According to DFT (PBE), uranium vanadium nitride (UVN<sub>2</sub>) [Pnma, orthorhombic] has a net spin moment of 0.23 μ_B/atom. According to r²SCAN+rVV10, PbB<sub>2</sub>F<sub>8</sub> [P-3m1, trigonal] has a net spin moment of 0.00 μ_B/atom. At the HSE06 hybrid DFT level, La2UN2 [P-3m1] shows a net spin moment of 0.02 μ_B/atom. According to DFT (PBE), GdCuS2 [P21/c] has a net spin moment of 0.00 μ_B/atom. At the r2SCAN meta-GGA level, cesium gold arsenide (CsAu<sub>2</sub>As) [Cmcm, orthorhombic] shows a net spin moment of 0.00 μ_B/atom. According to r²SCAN+rVV10, magnesium hafnium oxide (Mg<sub>2</sub>HfO<sub>4</sub>) [Imma, orthorhombic] has a net spin moment of 0.00 μ_B/atom. At the r2SCAN meta-GGA level, K2SrSn4 [I4/mcm] shows a net spin moment of 0.00 μ_B/atom. According to r²SCAN+D4, Nb<sub>2</sub>I<sub>6</sub>Cl [P-1, triclinic] has a net spin moment of 0.00 μ_B/atom. When CrTe2 (P-3m1) is measured, the saturation moment per atom is 0.7 μB (magnetisation). According to r2SCAN meta-GGA, CrTe2 [Pa-3] (remark: the magnetic order is undecided) has a net spin moment of 0.00 μ_B/atom. At the r²SCAN+rVV10 level, hafnium zinc telluride (Hf<sub>5</sub>ZnTe<sub>2</sub>) [I4/mcm, tetragonal] shows a net spin moment of 0.00 μ_B/atom. At the r2SCAN meta-GGA level, WN [Pm-3m] shows a net spin moment of 0.00 μ_B/atom. At the r²SCAN+U level, magnesium nickel oxide (Mg<sub>2</sub>Ni<sub>3</sub>O<sub>8</sub>) [R-3m, rhombohedral] shows a net spin moment of 0.00 μ_B/atom. At the HSE06+D3 level, lithium copper oxide (LiCuO<sub>2</sub>) [C2/m, monoclinic] shows a net spin moment of 0.00 μ_B/atom. As measured, Fe3GeTe2 (P63/mmc) has a saturation moment per atom of 0.7391 μB (2 K, vibrating-sample magnetometry). According to DFT (PBE), FGT (Fe<sub>3</sub>GeTe<sub>2</sub>) [P6<sub>3</sub>/mmc, hexagonal] has a net spin moment of 1.05 μ_B/atom. At the DFT (PBEsol) level, strontium silver arsenide (SrAgAs) [P6<sub>3</sub>/mmc, hexagonal] shows a net spin moment of 0.00 μ_B/atom. According to DFT (PBE), calcium rhenium ruthenium boride (CaRe<sub>2</sub>Ru<sub>2</sub>B<sub>4</sub>) [P-4, tetragonal] has a net spin moment of 0.00 μ_B/atom. According to DFT (PBE), intermetallic Hf<sub>4</sub>In<sub>3</sub> [P6/mmm, hexagonal] has a net spin moment of 0.00 μ_B/atom. At the r²SCAN0 level, pseudowollastonite-type strontium metasilicate shows a net spin moment of 0.00 μ_B/atom. According to r2SCAN meta-GGA, Sc2CdC [P63/mmc] has a net spin moment of 0.18 μ_B/atom. According to r2SCAN meta-GGA, uranium technetium boride (UTc<sub>2</sub>B<sub>6</sub>) [R-3m, rhombohedral] (remark: the magnetic order is undecided) has a net spin moment of 0.00 μ_B/atom. When FeCr2S4 (spinel, Fd-3m) is measured, the saturation moment per atom is 0.214 μB. According to r²SCAN+rVV10, iron chromium sulfide (FeCr<sub>2</sub>S<sub>4</sub>) [C2/m, monoclinic] has a net spin moment of 0.00 μ_B/atom. According to r²SCAN+rVV10, bismuth niobate (BiNbO<sub>4</sub>) [Cmc2<sub>1</sub>, orthorhombic] has a net spin moment of 0.00 μ_B/atom. At the r²SCAN+U level, Mn<sub>12</sub>NiCl<sub>24</sub>F<sub>2</sub> [P-3, trigonal] shows a net spin moment of 1.49 μ_B/atom. According to r2SCAN meta-GGA, copper gold rhodium oxide (CuAu<sub>2</sub>RhO<sub>4</sub>) [C2/m, monoclinic] has a net spin moment of 0.00 μ_B/atom. According to r²SCAN+U, rubidium palladium vanadium fluoride (RbPdVF<sub>6</sub>) [F-43m, cubic] has a net spin moment of 0.44 μ_B/atom. According to r²SCAN+rVV10, intermetallic La<sub>12</sub>Ni<sub>3</sub>Zn<sub>4</sub> [R3, rhombohedral] has a net spin moment of 0.00 μ_B/atom. At the DFT (PBE) level, PrIrAl4Si2 [P4/mmm] (remark: 4f moments left out) shows a net spin moment of 0.00 μ_B/atom. According to r²SCAN+U, beryllium cobalt oxide (Be<sub>5</sub>Co<sub>3</sub>O<sub>8</sub>) [C2, monoclinic] has a net spin moment of 0.00 μ_B/atom. According to r²SCAN+rVV10, cesium phosphide (Cs<sub>2</sub>P<sub>3</sub>) [R-3c, rhombohedral] has a net spin moment of 0.00 μ_B/atom. At the r2SCAN meta-GGA level, NaTl3S4 [I422] shows a net spin moment of 0.00 μ_B/atom. According to r²SCAN+U+rVV10, thallium nickel manganese chloride (Tl<sub>3</sub>Ni<sub>2</sub>MnCl<sub>9</sub>) [R-3m, rhombohedral] has a net spin moment of 0.00 μ_B/atom. At the r2SCAN meta-GGA level, intermetallic Gd<sub>2</sub>HfOs<sub>6</sub> [R-3m, rhombohedral] shows a net spin moment of 1.51 μ_B/atom.